First-principles data

At the PBEsol level, scheelite-type hafnium germanate (at 5 GPa) shows a V/N of 10.0 Å³ per atom. Measurements on HfGeO4 (I41/a) at ambient pressure find a volume of 10.34 Å³/atom (diffraction).

According to PBE, Pd3LaN2I2 (Cc) has a V/N of 24.2 Å³ per atom.

At the PBEsol level, V5C2N3 (R-3m) (at 8 GPa) shows a V/N of 8.4 Å³ per atom.

According to SevenNet-0 (machine-learned potential), ZrSi3C4 (P3m1) has a V/N of 11.8 Å³ per atom.